Calculated properties

ordered Sc0.75Ga0.25N [P4/mmm, No. 123], +2.4% shear strain between [100] and [001] / PBE0 / calculated band gap Eg 1.92 eV
rhombohedral SbI3 [R-3], -0.5% biaxial strain in the (0001) plane / PBE+D3(BJ) / cell parameter a 7.356 Å / c 20.55 Å / ρ 5.199 g cm⁻³ / average distance from each atom to its closest neighbor 3.016 Å / minimum distance from I to its nearest neighbors 3.016 Å / longest I–X distance (X = first-shell neighbor) 3.047 Å; vs experimental value: unstrained SbI3 (hR8, R-3): a = 7.47 Å; unstrained SbI3 (hexagonal, R-3): density 4.917 g/cm³ (290 K)
TaZn2 [Fd-3m, No. 227] / PBEsol / volume 14.4 A^3/atom
LiCaSb [P4/nmm, No. 129] / GW (G0W0@PBE) / calculated band gap Eg 1.71 eV
CdGeAs2 [Amm2, No. 38] / SevenNet-l3i5 (machine-learned potential) / polycrystalline shear modulus in the Voigt-Reuss-Hill approximation 11.42 GPa / Hill-averaged Young's modulus 31.66 GPa / highest phonon frequency at q = 0 for the cell used in the calculation 234.5 1/cm / energy difference ΔE with respect to the I-42d ordered configuration 66.93 meV atom⁻¹; vs experimental value: CdGeAs2 (I-42d): shear modulus 29.5 GPa, Young's modulus 76.2 GPa
GeSi2O6 [C222, No. 21], +1% biaxial strain in the (100) plane / optB88-vdW / calculated lowest direct bandgap 4.347 eV
TiNbSi4 [F222, No. 22], -1.2% biaxial strain in the (010) plane / PBE / volume 14.2 A^3/atom
ZrTaSnSe6 [P3m1, No. 156] / rev-vdW-DF2 / volume 24.4 A^3/atom